Calculated properties

Compound	Space group	Case	Theory	Calculated VBM–CBM gap [eV]	lab value
intermetallic Ru$_{3}$Rh	Pm$\bar{3}$m, no. 221	(110)-plane biaxial strain: +2%	DFT-PBEsol	0.00	-
CsSnBrCl2	P4/mmm	-	DFT-PBEsol	0.57	CsSnBrCl2 (alloy, Pm-3m): band gap 2.42 eV (diffuse reflectance)